First-principles data

Compound; Space group; System; experimental value; Method; Result
GaAlGe2Te2; R3m, No. 160; gap: HSE06, wavelength: 808, thickness: 500; -; r²SCAN with independent particles and HSE06's gap, at long wavelengths; "long-wavelength refractive index (IPA) 3.06; Δn(ω→0) in the IPA 0.221"
Pb2AlBr7; P1; -; -; r²SCAN with spin-orbit coupling; "VB-edge spin splitting Δ_v from r2SCAN 140 meV; valence-band-edge Rashba constant calculated with r²SCAN 0.79 eV Å; uniaxial share of the spin texture around the valence band maximum, calculated with r2SCAN 100 %; r2SCAN overall share of valence-band-edge spins along a single axis 97 %; CBM spin splitting (r2SCAN) 356 meV"
Ru2TiSb; I4/mmm, No. 139; -; -; DFT (PBE); "calculated density 9.82 g/cm³; decomposition energy ΔE_d (compound minus competing phases) 83 meV per atom; atomisation energy per atom 5.75 eV/atom; density of states at the Fermi level 0.69 per eV per atom"
KN3; C2/m; -; KN3 (I4/mcm): density = 2.038 g/cm³; r2SCAN meta-GGA; "calculated density 2.01 g/cm³; atomisation energy per atom 3.97 eV/atom"
rhombohedral LaAlO3; R-3c, No. 167; -; volume = 10.85 Å³/atom (diffraction); DFT (PBE); V/N 11.2 Å³ per atom
YbCrB4; Cmmm, No. 65; -; -; r2SCAN meta-GGA; V/N 9.6 Å³ per atom
Li2TiGeO5; P1, No. 1; -; -; r2SCAN meta-GGA; formation energy per atom -2.49 eV/atom
CoMnSe2; I-42d, No. 122; -; -; DFT (PBEsol); "calculated density 5.55 g/cm³; density of states at the Fermi level 0.47 per eV per atom"
Bi2ScS4Cl; C2/m, No. 12; -; -; r²SCAN+D3; total magnetic moment per atom 0.00 μB/atom
CsRu(PO4)2; P-3, No. 147; -; -; r²SCANh; "computed direct band gap 1.98 eV; calculated density 3.80 g/cm³"
CsEuInTe3; Cmcm, No. 63; -; -; DFT (PBE); total magnetic moment per atom 1.15 μB/atom
Mn(OH)2; P212121, No. 19; -; -; DFT (PBE); total magnetic moment per atom 0.00 μB/atom
K2CrCl4; Cmce; -; -; r²SCAN+rVV10; "calculated density 2.43 g/cm³; decomposition energy ΔE_d (compound minus competing phases) 4 meV per atom; atomisation energy per atom 3.50 eV/atom"
Nb2Mn3Fe; P63/mmc, No. 194; -; -; PBE with spin-orbit coupling in second variation; "MCA constant K from DFT-PBE 0.21 MJ/m³; E_MCA per magnetic atom from DFT-PBE 0.027 meV; orbital moment at the site with the largest magnetic moment (PBE) 0.012 μ_B"
CsRuF3; Pm-3m, No. 221; -; -; HSE06 hybrid DFT; computed energy gap 2.21 eV
SrMnO3; Pm-3m, No. 221; -; SrMnO3 (4H hexagonal perovskite, P63/mmc): band gap = 2.5 eV (film, UV-Vis transmission); HSE06 hybrid DFT; E_g (HSE06) 1.94 eV